First-principles data

AgRbK2Cl4 (P2/m) | PET-MAD-S 1.6 (machine-learned potential) | V/N: 29.6 Å3/atom
ScPt6Ag (P4/mmm), -0.8% biaxial strain in the (001) plane | HSE06 | V/N: 15.5 Å3/atom
MoSbF₆ (R3̄, No. 148), fixed MoBiF₆ cell | PBEsol | optical absorption threshold at 10 per micron: 4.131 eV | optical reflectance for 589 nm light: 10.51 % | index of refraction at 589 nm: 1.899 | optical extinction coefficient at a wavelength of 589 nm: 0.288 | index of refraction at 193 nm: 1.484 | optical extinction coefficient at a wavelength of 193 nm: 0.198
Lu2IrCo (P4/mmm) | N12 | orbital part of the moment on the most strongly magnetic element: 0.031 μ_B
Sc4Rh8Zn2AlGa (I4/mmm) | r2SCAN | theoretical band-gap energy: 0.00 eV
LaHO₂ (P2₁/m, No. 11), fixed TbHO₂ cell | HSE06+BSE (remark: doubtful) | binding energy of the first direct exciton: 0.686 eV | n_BSE(589 nm): 2.102
Hg₂GeSiP₄ (I4̄, No. 82) | PET-OMat-S (machine-learned potential) (remark: without LO-TO splitting) | highest optical phonon frequency at Γ: 435 cm⁻¹
alpha-Ga₄GeO₈, uniaxially strained by -3% along [010] | r2SCAN | V/N: 10.8 Å3/atom; vs lab value: unstrained Ga4GeO8 (C2/m): volume 10.84 Å³/atom (diffraction)
MoPt₄Ni₄ (I4/mmm, No. 139) | AM05 | theoretical band-gap energy: 0.00 eV
LaZrPd₆ (P4/mmm, No. 123), uniaxially strained by -0.75% along [100] | PBEsol | V/N: 16.7 Å3/atom
BSe (F4̄3m, No. 216) | LDA | D(E) averaged from about 0.2 eV below to about 0.2 eV above EF: 0.791 states/eV per atom | average Fermi velocity: 6.518 10⁵ m/s | E − E(R3̄m): 1041 meV atom⁻¹
CaYB₂S₆ (R3̄, No. 148) | SevenNet-0 (machine-learned potential) | bulk elastic modulus: 44 GPa